Simulation summary

compound  space group  case  theory  remark  result  experiment
ZnSe  C222  -  r2SCAN meta-GGA  -  calculated bandgap 1.24 eV  ZnSe (F-43m): band gap = 2.82 eV
tetragonal Sc$_{3}$ZrGa$_{12}$  No. 123  neutral vacant Sc site (VSc) (site 1 of 2), 32-atom cell  DFT (PBEsol)  -  electronic density of states near the Fermi level (within about 0.4 eV) 0.392 states/eV per atom  -
tetragonal YZr$_{2}$N$_{3}$  No. 139  -  DFT (PBEsol)  -  enthalpy of formation -1.89 eV atom⁻¹  -
orthorhombic Sc$_{3}$NiC$_{4}$  No. 71  (100) surface plane, 3.4 Å film  r2SCAN meta-GGA  -  surface energy 1.99 J/m^2  -
monoclinic Mg$_{2}$Zn$_{3}$CdSe$_{4}$Te$_{2}$  No. 8  -  MACE-MPA-0 (machine-learned potential)  -  speed of sound (shear waves, polycrystal) 1.974 km s⁻¹; Debye temperature from elastic wave velocities 217.0 K  -
cubic ZrS$_{2}$  No. 227  (001) surface plane, 10.3 Å film  DFT (PBEsol)  -  EA 5.33 eV  -
L12 Ni$_{3}$Fe  No. 221  Be at the Ni position (BeNi), 1 in 24  DFT (PBEsol)  doubtful  M$_{tot}$ per cell 37.41 μB  -
tetragonal Y$_{2}$ZnAl  No. 123  (110) surface plane, 10.0 Å film  N12  doubtful: it includes the strain energy of another functional's geometry  surface energy 1.32 J/m^2  -
Pd2Al  Pnma  (100) surface, 10.8 Å film  WC  -  E$_{vac}$ − E$_{F}$ 4.22 eV  -
monoclinic Ni$_{2}$Ru$_{2}$Co$_{4}$Si$_{3}$Ge  No. 6  -  r2SCAN meta-GGA  -  mass per unit volume 8.537 g/cm^3; mean distance to the closest neighbouring atom 2.347 Å; lattice parameter a 5.090 Å; b lattice parameter 3.785 Å; lattice parameter c 7.191 Å; angle between the a and c axes of the conventional cell 90.99 degrees  -
AuAg2  Fddd  -  DFT-LDA  -  electronic density of states near the Fermi level (within about 0.4 eV) 0.284 states/eV per atom  -
zircon-type ScVO4  I41/amd  Y substituting for V, 1 in 6  HSE06 hybrid DFT  -  substitution energy E$_{sub}$ 3.14 eV  -